Calculated properties

Calculations on luberoite (Pt₅Se₄) with GFN1-xTB (tight binding) yield an average volume per atom of 20 Å^3/atom. As measured, it has a volume of 18.35 Å³/atom (diffraction).
Calculations on gamma-TiCu [P4/nmm] with EAM (force field) yield an average volume per atom of 15 Å^3/atom. When it is measured, the volume is 14.22 Å³/atom (diffraction).
Calculations on PbS₂Sn [R3̄m] with DFT-PBE yield an average volume per atom of 26 Å^3/atom.
Calculations on Ga5AlP5As [Cm] (+1% biaxial strain in the (001) plane) with GFN1-xTB (tight binding) yield an average volume per atom of 24 Å^3/atom.
Calculations on Ag₆FeO₄ [P6₃mc] with PBE+U yield an average volume per atom of 15 Å^3/atom.
With DFT-PBE, we obtain for pyrochlore cadmium pyroantimonate ((001) plane strained biaxially by -1%) an average volume per atom of 13 Å^3/atom.
With DFT-PBE, we obtain for CoWP [Pnma] an average volume per atom of 12 Å^3/atom.
With SevenNet-l3i5 (machine-learned potential), we obtain for Nd2NiO4 [I4/mmm] (at 3 GPa) (remark: not the ground state) an average volume per atom of 13 Å^3/atom. In experiments on Nd2NiO4 (I4/mmm) at ambient pressure, the volume is 12.96 Å³/atom (diffraction).